Simulation summary

GGA-PBE gives the sodium platinum oxide Na2PtO2 (Immm) ([001] axis strained uniaxially by +1%) an elastic strain energy of 0.350 meV/atom and an axial stress under uniaxial loading (tensile positive) of 0.936 GPa. LDA predicts that ZrPtS2Se2 (C2/m) (-0.5% biaxial strain in the (100) plane) has an elastic strain energy of 0.395 meV/atom and a half-trace of the in-plane stress tensor (compression negative) of -0.626 GPa. LDA gives CsCl-type FeCo a bulk elastic modulus of 235 GPa. As measured, it has a bulk modulus of 188 GPa (300 K). HSE06@PBE gives wurtzite zinc oxide (P6_3mc) (biaxially strained by -3% in the (11-20) plane) a computed energy gap of 2.5 eV. When unstrained ZnO (P63mc) is measured, the band gap is 3.37 eV (300 K). PET-OMat-S (machine-learned potential) gives the Sr-Mn-Pb compound SrMnPb2 (P4/nmm) an E_f of -0.1 eV/atom. GGA-PBEsol gives a two-dimensional (2D) nanosheet of tantalum tungsten selenide TaWSe4 an average DOS within approximately ±0.2 eV of the Fermi level of 0.538 states/eV per atom. GGA-PBEsol predicts that AlCoPtNi (Pmmm) (+1% uniaxial strain along [001]) has a net magnetic moment μ of 0.4 μB per atom. PBE+D4 predicts that double perovskite AlSr2SbO6 has a computed minimum direct energy gap of 2.063 eV.